DFT results

Q: What does DD-RSH-CAM with spin-orbit coupling give for thortveitite-type Sc2Ge2O7 (C2/m)?
A: The offset of the lowest direct gap above the band gap calculated with DD-RSH-CAM is 0.02 eV.

Q: What does r2SCAN give for tetragonal RbBa4Sb3O (I4/mcm)?
A: The formation energy is -1.6 eV atom⁻¹.

Q: What does rev-vdW-DF2 give for orthorhombic palladium sulfide (Pd2S3) (Pmmn)?
A: The theoretical bandgap energy is 0.1 eV.

Q: What does HSE06 give for Sc2V3O8 (C2/m)?
A: The theoretical smallest valence-to-conduction band separation at the same k-point is 2.15 eV, the ρ_calc is 4.37 g/cm³ and the formation energy with respect to competing phases is 6 meV atom⁻¹.

Q: What does HSE06 give for tetragonal lithium copper zirconium selenide (Li2Cu2ZrSe4) (I-42m)?
A: The theoretical bandgap energy is 2.9 eV.

Q: What does r2SCAN+rVV10 give for a (100)-oriented surface of rock-salt CsF?
A: The surface energy σ is 0.2 J/m2.

Q: What does r2SCAN+rVV10 give for tetragonal ordered Mg0.5Hg0.5Te (P-4m2)?
A: The net magnetic moment μ is 0.0 μ_B/atom.

Q: What does r2SCAN give for monoclinic CaTiGeO5 (C2/c)?
A: The ρ_calc is 4.13 g/cm³, the formation energy with respect to competing phases is -16 meV atom⁻¹ and the E_coh is 5.97 eV atom⁻¹.

Task: estimate the HSE06 result for tetragonal silver zinc aluminum oxide (AgZn2AlO4) (I-42m).
Answer: theoretical bandgap energy 1.9 eV

Task: estimate the r2SCAN result for a (213)-oriented surface of CdSnP2 chalcopyrite (remark: may be polar).
Answer: surface energy σ 0.8 J/m2

Task: estimate the the RPA on formation and cohesion (on r2SCAN's orbitals) result for cubic Ta-Nb-Os compound Ta2NbOs (Fm-3m).
Answer: RPA cohesive energy 8.27 eV atom⁻¹ and energy of formation from the elements within the RPA -0.328 eV atom⁻¹

Q: What does r2SCAN give for GeV4Se4S4 (F-43m) (remark: the magnetic order is undecided)?
A: The largest local moment is 1.37 Bohr magnetons and the saturation magnetization is 0.00 T.

Task: estimate the r2SCAN result for tetragonal Mn-Sn compound MnSn (P4/nmm).
Answer: ρ_calc 7.33 g/cm³, formation energy with respect to competing phases 147 meV atom⁻¹, E_coh 3.15 eV atom⁻¹ and total DOS at the Fermi energy 0.52 per eV per atom

Task: estimate the r2SCAN+U result for tetragonal lead manganese rhenium oxide (Pb2MnReO6) (I4mm).
Answer: ρ_calc 8.96 g/cm³ and formation energy with respect to competing phases 6 meV atom⁻¹

Q: What does r2SCAN give for orthorhombic zirconium titanium nitride (Zr2TiN3) (Immm)?
A: The ρ_calc is 6.68 g/cm³, the formation energy with respect to competing phases is 63 meV atom⁻¹, the E_coh is 6.96 eV atom⁻¹ and the total DOS at the Fermi energy is 0.38 per eV per atom.

Q: What does G0W0 from r2SCAN give for monoclinic CuAs2O6 (C2/m)?
A: The G0W0/r2SCAN lowest spin-allowed direct bandgap is 2.54 eV, the CBM spin splitting (G0W0, r²SCAN starting point) is 0.00 eV, the E_g (G0W0/r2SCAN) is 2.53 eV and the spin splitting ΔE_VBM (G₀W₀/r²SCAN) is 0.00 eV.

Q: What does HSE06 give for monoclinic lead zirconium oxide (PbZrO4) (P2/c)?
A: The theoretical smallest valence-to-conduction band separation at the same k-point is 3.45 eV.

Q: What does r2SCAN give for a (110)-oriented surface of cubic Hf-Nb-Mo compound HfNb2Mo (F-43m)?
A: The surface energy σ is 2.1 J/m2.

Q: What does r2SCAN give for orthorhombic Zr-Zn compound Zr3Zn11 (Immm)?
A: The ρ_calc is 7.44 g/cm³, the formation energy with respect to competing phases is 14 meV atom⁻¹, the E_coh is 2.65 eV atom⁻¹ and the total DOS at the Fermi energy is 0.48 per eV per atom.

Q: What does r2SCAN give for anti-K2NiF4-type Sr4P2O?
A: The B_0 is 54 GPa.

Q: What does PBEsol+DMFT at 600 K, paramagnetic give for monoclinic bismuth nickel oxide (BiNiO3) (P2_1/c)?
A: The instantaneous local moment (DFT+DMFT) is 1.769 Bohr magnetons, the long-time μ_loc (DMFT) is 1.64 Bohr magnetons and the gap in the paramagnetic DMFT spectral function is 0.6 eV.
Experiment gives BiNiO3 (triclinic distorted perovskite, P-1) a band gap of 1.1 eV (powder, soft X-ray emission and absorption).

Task: estimate the G0W0 from r2SCAN (with r2SCAN's spin-orbit coupling added) result for tetragonal ordered ZnTe0.2Se0.8 (I-4).
Answer: theoretical direct bandgap E_g,dir (G0W0 with SOC) 2.48 eV and theoretical difference between the direct and fundamental band gaps (G0W0+SOC) 0.00 eV

Q: What does derived from G0W0 from HSE06 give for Ca2Ta2O7 (Cmcm)?
A: The G0W0 correction to the HSE06 band gap is 0.93 eV.

Q: What does r2SCAN+rVV10 give for monoclinic InSb3Se6 (P2_1/m)?
A: The net magnetic moment μ is 0.0 μ_B/atom.

Task: estimate the the RPA on formation and cohesion (on r2SCAN's orbitals) result for orthorhombic strontium palladium phosphide (Sr4Pd3P) (Pmm2).
Answer: RPA cohesive energy 3.27 eV atom⁻¹ and energy of formation from the elements within the RPA -0.75 eV atom⁻¹

Task: estimate the HSE06 with spin-orbit coupling result for monoclinic BaSbAs2 (C2/m).
Answer: theoretical bandgap energy 0.0 eV

Q: What does r2SCAN give for a (310)-oriented surface of tetragonal tantalum cobalt boride (Ta2CoB2) (P4/mbm)?
A: The surface energy σ is 3.3 J/m2.

Q: What does r2SCAN give for tetragonal Pd-Cu-Au compound PdCu3Au4 (P4/mmm)?
A: The ρ_calc is 15.08 g/cm³, the formation energy with respect to competing phases is 10 meV atom⁻¹, the E_coh is 3.76 eV atom⁻¹ and the total DOS at the Fermi energy is 0.30 per eV per atom.

Q: What does r2SCAN give for orthorhombic potassium yttrium copper sulfide (KY2CuS4) (Cmcm)?
A: The net magnetic moment μ is 0.0 μ_B/atom.

Q: What does r2SCAN+rVV10 give for orthorhombic ZrAsTe (Immm)?
A: The B_0 is 88 GPa.

Task: estimate the r2SCAN result for a (116)-oriented surface of tetragonal tantalum cobalt boride (TaCo2B2) (I4/mmm) (no spin).
Answer: E_vac − E_F 4.5 eV

Task: estimate the r2SCAN result for cubic Mn-Co-Al compound Mn2CoAl (F-43m).
Answer: energy release (−ΔE) on reactive uptake of N2 5.34 eV per molecule and first-step N2 uptake by mass 7.2 %